[r²SCAN+rVV10] bare (-111) surface of monoclinic ZrO2, etch step CH2F2(g) → CH2F (on 1 O) + F (on 1 Zr) (CH2F2 breaking its C-F bond), 1.33 nm² supercell: highest occupied orbital energy of the initial slab on the absolute vacuum scale = -6.88 eV, LUMO level of the slab before the etch step (E_vac = 0) = -2.72 eV, transition-state shift in the cell's outward dipole moment, referenced to the surface before the step = 0.10 e Å
[RPBE] orthorhombic NiSi (Pmmn, orthorhombic), c > b > a: lattice parameter a = 3.045 Å, cell parameter along the b axis = 3.308 Å, lattice parameter c = 4.744 Å; vs experimental value: a = 3.021 Å (synchrotron powder XRD, on the paper's own axes)
[r²SCAN-D4/SMD//B3LYP-D4] Si(NH2)2F-NHSiH3 + HF reaction in water (Si–N bond breaking, silicon nitride cluster model), associative pathway, 4 additional explicit waters, etchant concentration 1 mol/L (remark: this method missed its lab check): Gibbs free energy of the reactant complex relative to the separated reactants at 25 °C = 9.4 kJ mol⁻¹, free energy of the Si–F bond-forming transition state TS1 relative to the isolated reactants at 25 °C = 14.9 kJ mol⁻¹, Gibbs energy change from the separated reactants to the first intermediate (adduct) at 25 °C = -49.8 kJ mol⁻¹, relative free energy of TS2 at 25 °C (Si-O bond formation, separated reactants taken as zero) = 4.5 kJ mol⁻¹, G_rel of intermediate 2 (adduct, 25 °C, reference: reactants at infinite separation) = -4.2 kJ mol⁻¹, G(TS3, 2 H transfers) − ΣG(isolated reactants) at 25 °C = -9.8 kJ mol⁻¹
[rev-vdW-DF2] CH3CH(CH3)NCHC(ads) → CH3C(CH3)NCHC(ads) + H(ads) on Si-terminated CoSi2(111) (remark: this method missed its lab check): barrier height from the adsorbed reactant to the transition state = 1.24 eV
[r2SCAN meta-GGA] S substituting for Ni at the coincidence interface of NiAl(110) with bcc Ta(110), 0.70 nm² of interface per solute atom, supercell with 2:3 surface cells, rotation angle 0°, in-plane strains in Ta of 0.1% and 0.1% (remark: not checked against measurements; an idealized interface, with no sites tried inside the Ta; the conductor would break within itself first): free-surface segregation energy from a substitutional site in bulk NiAl (negative if bound) (solute on the Ta fracture surface) = -5.23 eV
[r2SCAN meta-GGA] SrPtGe (P213), r2SCAN structure: ρλ at constant λ = 41.3 ×10⁻¹⁶ Ω m²
[r²SCAN+rVV10] hydrogen-free a-SiOC containing 9 at.% carbon (Si42C10O64 cell), reaction Si-O + H2O → Si-OH + H-O of one molecule with one Si-O bond, single typical site: bond length 1.63 Å, Si under attack with 3 O and 1 C neighbors, departing O with 2 Si neighbors and a bond angle of 139° (remark: the glass is a bond-switching model; other bonds change too; the highest of 3 saddles; rough, as the saddle's unstable mode wasn't resolved): zero-point energy correction to the transition-state energy relative to the free gas and the empty glass = 0.11 eV
[HSE06 (partly with r²SCAN force constants) + T-matrix and Boltzmann transport] 4H-SiC, Mo atom occupying a Si lattice site (Mo_Si), 4H structure, k site of the Si sublattice, charge state 0, 2S = 2, n_def = 1e20 cm⁻³ (remark: the same calculation in r2SCAN missed its lab check; leaves out scattering by the defect's spin or reorientation; from a small supercell, whose images affect the defect strongly): κ_lat perpendicular to c at 300 K = 186 W/m·K, phonon thermal conductivity parallel to the c-axis at T = 300 K = 159 W/m·K